First-principles data

an ordered In0.5Al0.5N(11-20) slab [No. 166] (9.2 Å thick) was studied in PET-OMAD-S (machine-learned potential), where its surface energy equals 1.97 J/m2. Within r²SCAN+D3(BJ)-ATM, HfZrTiN3 [No. 156] is found to have a density of states within about 0.4 eV of the Fermi level of 0.339 states/eV per atom. chalcopyrite CuInSe2 was studied in PBEsol, where its lattice constant a equals 5.766 Å, its lattice constant c equals 11.61 Å, its density equals 5.790 g/cm³, its mean distance to the nearest neighbour equals 2.453 Å and its shortest distance between two atoms equals 2.399 Å. In the lab, it shows a = 5.78 Å (experimental value quoted from Parkes et al.) and a density of 5.77 g/cm³ (chalcopyrite). Within PBE+D3(BJ), substitutional arsenic on the sulfur site (As_S) in Cd3S2Se [No. 139] (As doping level: 10%) (remark: doubtful) is found to have a density of states within about 0.4 eV of the Fermi level of 0.220 states/eV per atom. a CuPt-type In0.5Al0.5P(11-20) slab (6.0 Å thick) was studied in PET-MAD-S 1.6 (machine-learned potential), where its surface energy equals 0.87 J/m2. Substitutional cobalt on the chromium site (Co_Cr) in a sheet of Cr2F3Cl3 (Co doping level: 12.5%) was studied in PBE+U, where its net spin moment of the cell equals 25 μB and its largest spin moment on one atom equals 3.040 μB. an InAl2P2As(11-20) slab [No. 156] (4.0 Å thick) was studied in LDA, where its calculated smallest direct gap equals 2.093 eV. an ordered In0.5Ga0.25Al0.25P(010) slab [No. 8] (6.0 Å thick) was studied in PET-MAD-S 1.6 (machine-learned potential), where its surface energy equals 0.86 J/m2. Within PBEsol0, HfSnS4 [No. 156] is found to have a calculated widest gap near the Fermi level of 2.515 eV and a calculated gap between filled and empty levels of 2.515 eV. Within PBEsol, SrZn2Si2 [Imm2] is found to have a volume of 18.7 Å³/atom. a Heusler Co2MnSi(110) slab [No. 225] (3.9 Å thick) was studied in PBEsol, where its mean distance to the nearest neighbour equals 2.342 Å, its distance between the film's outermost nuclei equals 2.302 Å and its shortest distance between two atoms equals 2.327 Å. Ta2O5 [No. 65] was studied in PBEsol, where its lattice constant a equals 3.829 Å, its lattice constant b equals 12.98 Å, its lattice constant c equals 3.850 Å, its density equals 7.670 g/cm³, its mean distance to the nearest neighbour equals 1.928 Å and its shortest distance between two atoms equals 1.895 Å. Measurements on Ta2O5 (phase not stated) find a density of 8.2 g/cm³ (given as specific gravity). an ordered Ga0.5Al0.5N(11-20) slab [No. 156] (9.5 Å thick) was studied in LAK (remark: doubtful: it includes the strain energy of another functional's geometry), where its surface energy equals 2.13 J/m2. Within PBEsol, Hf3Ge2 [No. 127] is found to have a density of states within about 0.4 eV of the Fermi level of 0.637 states/eV per atom. Within LDA, a monoclinic CoGe(100) slab (17.1 Å thick) is found to have a density of states within about 0.2 eV of the Fermi level of 0.675 states/eV per atom. Within PBEsol, In3P2Sb [P3m1] (remark: without LO-TO splitting) is found to have a highest zone-center phonon frequency of 309 cm-1. As measured, In3P2Sb (alloy, F-43m) has a highest zone-centre phonon of 295 cm⁻¹ (film, room-temperature Raman scattering). a Ta3B4(010) slab [No. 71] (8.2 Å thick) was studied in PBEsol, where its work function equals 4.67 eV. a Ni(111) slab [No. 225] (8.0 Å thick) was studied in WC, where its density of states within about 0.2 eV of the Fermi level equals 1.734 states/eV per atom, its spin polarisation near the Fermi level equals -80.30 % and its largest spin moment on one atom equals 0.689 μB. Within PBE, cubic CdTe is found to have a lattice constant a of 6.619 Å, a density of 5.497 g/cm³, a mean distance to the nearest neighbour of 2.866 Å and a mean distance from Cd to its 4 nearest neighbours of 2.866 Å. Experimentally, CdTe (F-43m) has a = 6.477 Å (cubic) and a density of 5.8 g/cm³ (zincblende, 300 K). Within LDA, ferroelectric NaNO2 is found to have a calculated smallest direct gap of 2.501 eV. In the lab, it shows an optical gap of 3.22 eV (77 K, optical absorption onset). Within PBE, a neutral H interstitial in diamond-cubic Ge [Fd-3m] (32-atom cell) (remark: doubtful) is found to have a net spin moment of the cell of 0.147 μB and a largest spin moment on one atom of 0.010 μB. an AgAl(11-20) slab [No. 166] (7.4 Å thick) was studied in PBE, where its work function equals 4.37 eV. Within PBE, substitutional sodium on the calcium site (Na_Ca) in ordered Ba0.5Ca0.5NbO3 [No. 99] (sublattice concentration 1/4) is found to have a substitution energy of 0.68 eV. The (100) surface of Na3In [I4/mmm] (9.7 Å film) was studied in PBEsol, where its work function equals 2.80 eV.